PET-MAD-S 1.6 (machine-learned potential) gives beta-Sn₃N₄ (uniaxially strained by +1.5% along [0001]) a mean atomic volume of 16.9 Å3/atom.
DFT-PBEsol predicts that MoZrN₂ in P3̄m1, trigonal (+1.5% biaxial strain parallel to (0001)) has an a-axis length of 2.977 Å, a cell parameter along the c axis of 5.749 Å, a density ρ of 8.096 g/cc, a mean nearest-neighbor separation of 2.218 Å, a minimum first-shell distance around N of 2.195 Å and a longest N bond length in the first coordination shell of 2.288 Å.
PBE+D3(BJ) predicts that HfMo₂WTe₈ in Pm, monoclinic has a mean atomic volume of 24.7 Å3/atom.
DFT-PBEsol gives Al₃Ta₂Sc₂ in P6/mmm, hexagonal a mean atomic volume of 17.8 Å3/atom.
DFT-r2SCAN gives baddeleyite TiO₂ (P = 6 GPa) a mean atomic volume of 9.4 Å3/atom. When TiO2 (P21/c) at ambient pressure is measured, the volume is 8.68 Å³/atom (diffraction).
DFT-PBEsol predicts that huntite-type Fe₃LaB₄O₁₂ (-0.75% biaxial strain parallel to (0001)) (remark: not the ground state; doubtful) has a CBM effective mass of 7.57 m₀.
DFT-PBE gives NbSiC2 in P3m1 a lowest zone-centre optic mode frequency (negative when imaginary) of 84.14 1/cm.
PET-OMat-S (machine-learned potential) gives Al₂Cu in P3̄m1, trigonal (at the lattice parameters of NiAl₂) (remark: without LO-TO splitting) a maximum zone-center phonon frequency (no LO-TO splitting) of 394 1/cm.
DFT-PBEsol predicts that fcc Cu (remark: doubtful) has an arithmetic mean of the Voigt and Reuss shear moduli of 61.61 GPa, a Young's modulus (Voigt–Reuss–Hill average) of 166.1 GPa, an elastic tensor component C11 of 224.5 GPa, an elastic tensor component C12 of 161.5 GPa, an elastic tensor component C44 of 96.30 GPa and a Poisson's ratio from the Hill-averaged bulk and shear moduli of 0.348. When it is measured, the shear modulus is 44 GPa (approximate value), the Young's modulus is 120 GPa (293 K, soft), the C11 is 168.4 GPa (single crystal, 300 K, adiabatic), the C12 is 122.1 GPa (fcc), the C44 is 75.8 GPa (fcc, single crystal, 298 K) and the Poisson's ratio is 0.33 (fcc, polycrystal).
DFT-PBEsol gives MoAg in P-6m2 (on the lattice of CoAg) a density of electronic states g(E) within roughly 0.2 eV on either side of the Fermi level of 0.654 states/eV per atom and a Fermi velocity averaged over the Fermi surface of 6.286 10⁵ m/s.
rev-vdW-DF2 gives GeBi₂Sb₂Te₇ in P3̄m1, trigonal a formation enthalpy of -0.16 eV atom⁻¹.
DFT-PBE predicts that alpha-Ti (remark: doubtful) has a Fermi velocity averaged over the Fermi surface of 2.533 10⁵ m/s.
DFT-PBEsol gives marcasite-type CoSb₂ a mean atomic volume of 19.6 Å3/atom.
PBE+D3(BJ) predicts that TiS3 in P21/m has an a-axis length of 4.898 Å, a b lattice parameter of 3.375 Å, a cell parameter along the c axis of 8.667 Å, a density ρ of 3.366 g/cc, a mean nearest-neighbor separation of 2.247 Å and a β (conventional cell) of 97.17 °. Measurements on TiS3 (P21/m) find a = 4.973, b = 3.405, c = 8.815 Å (powder XRD at room temperature, on the paper's own axes) and a density of 3.25 g/cm³ (x-ray).
DFT-PBEsol predicts that InAg₄ in P6̄m2, hexagonal (+2.4% biaxial strain parallel to (0001)) has a strain perpendicular to the (0001) plane of -1.942 %.
DFT-r2SCAN gives WMo₃Si₈ in Immm, orthorhombic a density of electronic states g(E) within roughly 0.4 eV on either side of the Fermi level of 0.097 states/eV per atom.
DFT-PBEsol gives corundum-type In₂O₃ in R3̄c, rhombohedral a lowest zone-centre optic mode frequency (negative when imaginary) of 122.5 1/cm.
DFT-r2SCAN predicts that Ge₃Si in P3m1, trigonal has a lowest zone-centre optic mode frequency (negative when imaginary) of 51.51 1/cm.
DFT-PBE gives OsCa₂H₆ in Fm3̄m, cubic a mean atomic volume of 10.6 Å3/atom.
DFT-PBEsol predicts that ZrTiPb₂O₆ in P4/mmm, tetragonal (P = 4.5 GPa) has an a-axis length of 4.022 Å, a cell parameter along the c axis of 7.961 Å, a density ρ of 8.376 g/cc, a mean nearest-neighbor separation of 2.124 Å and a mean bond length between the Pb site and its 12 nearest neighbours of 2.835 Å.
DFT-HSE06 gives Bi₂O₃ in R3̄c, rhombohedral (at the lattice parameters of Cr₂O₃) a calculated bandgap energy of 0.00 eV. In the lab, unstrained Bi2O3 (β) shows a band gap of 2.75 eV (powder, particles about 150 nm).
PET-OMAD-S+D3(BJ) (machine-learned potential) gives CaCdF4 in P4/mmm (-1.6% biaxial strain in the (100) plane) a strain-induced change in total energy of 3.036 meV atom⁻¹ and a mean in-plane stress σ∥ (positive = tensile) of -2.424 GPa.
vdW-DF2 gives Hg₅LiO₃F₅ in R3m, rhombohedral a mean atomic volume of 17.3 Å3/atom.
PET-OMAD-S (machine-learned potential) gives TaSi₂ in I4/mmm, tetragonal a lowest zone-centre optic mode frequency (negative when imaginary) of 263.2 1/cm.
SevenNet-0 (machine-learned potential) gives SnCdMg₆ in P4/mmm, tetragonal an arithmetic mean of the Voigt and Reuss shear moduli of 6.79 GPa, a Young's modulus (Voigt–Reuss–Hill average) of 19.24 GPa, an elastic tensor component C11 of 52.48 GPa, an elastic tensor component C12 of 31.54 GPa, an elastic tensor component C13 of 32.32 GPa and an elastic tensor component C33 of 53.04 GPa.
r2SCAN+rVV10 predicts that BiIn in P4/nmm, tetragonal (remark: doubtful) has an electronic DOS g(EF) of 0.215 states/eV per atom and a Fermi velocity averaged over the Fermi surface of 7.446 10⁵ m/s.
DFT-PBEsol gives In3AlP4 in I212121 an energy relative to the ordered P4̄m2 structure of -4.875 meV atom⁻¹.
MACE-MPA-0 (machine-learned potential) predicts that BaSi₂ in P6/mmm, hexagonal (uniaxially strained by +1% along [11̄00]) has a strain-induced change in total energy of 0.286 meV atom⁻¹ and a uniaxial stress (tension positive) of 0.363 GPa.
DFT-PBEsol predicts that AuRbSe in Cmcm, orthorhombic has a mean atomic volume of 32.0 Å3/atom. In the lab, it shows a volume of 31.76 Å³/atom (diffraction).
r2SCAN+D3(BJ) gives BiSbTe₃ in Cm, monoclinic (remark: doubtful: it includes the strain energy of another functional's geometry) a formation enthalpy of -0.13 eV atom⁻¹.
DFT-PBE predicts that ThCr2Si2-type Pd₂SrSb₂ in I4/mmm, tetragonal (+1.5% biaxial strain parallel to (001)) has a mean atomic volume of 25.0 Å3/atom.
DFT-PBE predicts that fluorite-type Ga₂Pt (remark: without LO-TO splitting) has a maximum zone-center phonon frequency (no LO-TO splitting) of 162 1/cm.